First-principles data

InAt3 (space group C2/m) by rVV10 -> V/N 43.1 A^3/atom
Zr<sub>2</sub>Se (space group P6<sub>3</sub>/mmc) by PBEsol -> V/N 21.1 A^3/atom; vs experiment: Zr2Se (Pnnm): volume = 19.98 Å³/atom (diffraction)
Ag2Ga2GeO6 (space group C2/m), at 3 GPa by r²SCAN -> V/N 12.3 A^3/atom
Nb<sub>2</sub>Co (space group I4/mcm) by PET-OMat-S (machine-learned potential) (remark: without LO-TO splitting) -> highest optical phonon frequency at Γ 291 1/cm
La<sub>4</sub>SeO (space group Cm) by PBEsol -> DOS within ~0.4 eV of E<sub>F</sub> 1.166 states/eV per atom, ΔE<sub>mix</sub> vs. P63mc La<sub>2</sub>O and P63mc La<sub>2</sub>Se 55.65 meV per atom
KNaTeBr<sub>6</sub> (space group P312), uniaxial [11-20] strain of +0.5% by PBEsol -> V/N 36.1 A^3/atom
LiNi<sub>2</sub>Au<sub>9</sub> (space group P-3m1), lattice fixed to that of LiPd<sub>2</sub>Au<sub>9</sub> by PBEsol -> lowest zone-center optical phonon frequency (negative if imaginary) 37.73 1/cm
RuPtAgAl (space group F-43m) by WC -> formation energy per atom -0.15 eV/atom
Nb<sub>3</sub>Ru (space group Fm-3m), 15 GPa by SCAN -> DOS within ~0.2 eV of E<sub>F</sub> 0.510 states/eV per atom, Fermi-surface average of v<sub>F</sub> 5.944 10⁵ m/s
Si<sub>5</sub>C<sub>3</sub> (space group I-42m), uniaxial [001] strain of -1.5% by HSE06 -> theoretical bandgap 0.86 eV
Mo<sub>3</sub>S<sub>3</sub>Se<sub>2</sub>Te (space group Cm) by evGW0@r2SCAN -> theoretical bandgap 1.25 eV
Cu<sub>2</sub>As (space group Fm-3m) by WC -> DOS within ~0.2 eV of E<sub>F</sub> 0.392 states/eV per atom, Fermi-surface average of v<sub>F</sub> 7.968 10⁵ m/s